crystal	space group	case	functional	remark	result	observed
platinum sulfide (PtS₂)	P3̄m1	+1% biaxial strain parallel to (0001)	GFN1-xTB (tight binding)	without LO-TO splitting	highest phonon wavenumber at q = 0 (without LO–TO splitting) 265 cm⁻¹	PtS2 (P-3m1): highest zone-centre phonon = 343 cm⁻¹ (film, Raman)
yttrium scandium indium nitride (YScInN₃)	Imm2	-	LDA	doubtful: it includes the strain energy of another functional's geometry	E_f -1.43 eV per atom	-
manganese sulfide (Mn₅S₈)	C2/m	-	RPBE	-	magnetic moment 0.16 μB/atom	-
nickel silver tin antimonide (NiAg₁₁Sn₃Sb)	Pm	-3% biaxial strain parallel to (100)	MACE-MPA-0 (machine-learned potential)	-	volume per atom 18.7 A^3/atom	-
beta-brass (CuZn)	Pm3̄m	-	WC	-	D(E) averaged from about 0.2 eV below to about 0.2 eV above EF 0.246 states/eV per atom; mean magnitude of the group velocity on the Fermi surface 12.89 10⁵ m/s	-
Cs₂FeP₂O₇	Cc	-	PBE+U	-	a 7.617 angstrom; b lattice parameter 13.23 angstrom; unit-cell edge length c 10.28 angstrom; conventional unit-cell parameter β 110.7 degrees	-
potassium thallium bromide (KTlBr₂)	P3̄m1	-	PW91	-	electron effective mass 0.38 m_0	-
Dy₄Ni₉Ge₂Si₃	R3̄m	-	GGA-PBE	4f levels left out	calculated lowest unoccupied minus highest occupied band energy on the Brillouin-zone sampling grid (can exceed the band gap, 0 if smaller than 0.1 eV) 0.00 eV	-
intermetallic NiPd	R3̄m	-	PET-OMat-S (machine-learned potential)	-	volume per atom 13.3 A^3/atom	-
AlSb	F-43m	+2% biaxial strain in the (111) plane	GGA-PBEsol	-	reciprocal of the direction-averaged inverse hole effective mass 0.165 m_0; strain-induced change in total energy 8.046 meV per atom; half-trace of the in-plane stress tensor (compression negative) 2.167 GPa	unstrained AlSb (zincblende, F-43m): hole mass = 0.4 m_e (300 K)
gallium aluminum oxide (GaAlO₃)	R3c	-	GGA-PBE	-	calculated direct band gap 3.708 eV	GaAlO3 (alloy, R-3c): band gap = 6.45 eV (film, XPS energy-loss onset)
SnGe₃Br₈	P6̄m2	-4.5% biaxial strain parallel to (0001)	rev-vdW-DF2	-	strain-induced change in total energy 22.22 meV per atom; half-trace of the in-plane stress tensor (compression negative) -2.547 GPa	-
SrAuSi3	I4mm	-	PBE+D4	-	volume per atom 19.0 A^3/atom	-
Lu2ScCd9	P-3m1	-	PET-MAD-S 1.6 (machine-learned potential)	-	wavenumber of the lowest-lying optical phonon at the Brillouin zone centre (negative if imaginary) 41.78 cm⁻¹	-
intermetallic Pt₂BeGa	Fm3̄m	-	MS2	-	D(E) averaged from about 0.2 eV below to about 0.2 eV above EF 0.454 states/eV per atom; mean magnitude of the group velocity on the Fermi surface 7.267 10⁵ m/s	-
Ge₂Sc₂S₂Te₃	Cm	-	LDA	-	electron effective mass 0.64 m_0	-
thorium titanium oxide (ThTi₂O₆)	C2/c	-	HSE	-	calculated Eg 4.85 eV	-
tungsten molybdenum oxide (W₂MoO₉)	P3̄m1	-	PET-OMAD-S (machine-learned potential)	-	volume per atom 13.7 A^3/atom	-
NaAlGa	P4/nmm	-	PW91	doubtful	D(E) averaged from about 0.2 eV below to about 0.2 eV above EF 0.380 states/eV per atom	-
A-type Lu2O3	P-3m1	-0.75% biaxial strain in the (0001) plane	PET-OMat-S (machine-learned potential)	-	wavenumber of the lowest-lying optical phonon at the Brillouin zone centre (negative if imaginary) 100.7 cm⁻¹	-
zirconium nitride (Zr₃N₄)	I4̄3d	-	GGA-PBEsol	-	density 5.022 g/cm^3; average nearest-neighbor distance 2.063 angstrom; a 7.583 angstrom; average distance from the Zr site to its 4 nearest neighbors 2.063 angstrom	Zr3N4 (phase not stated): density = 5.9 g/cm³
SbFeO₃	R3m	+1.5% [0001] uniaxial strain	SevenNet-l3i5 (machine-learned potential)	-	volume per atom 13.8 A^3/atom	-
intermetallic Fe₂Ni	C2/m	+0.5% biaxial strain parallel to (001)	MEAM (force field)	-	strain-induced change in total energy 0.360 meV per atom; half-trace of the in-plane stress tensor (compression negative) 0.985 GPa	-
α-ThSi2-type LaSi₂	-	under +4.5% shear between [110] and [001]	r2SCAN+D3(BJ)	-	D(E) averaged from about 0.2 eV below to about 0.2 eV above EF 0.430 states/eV per atom	-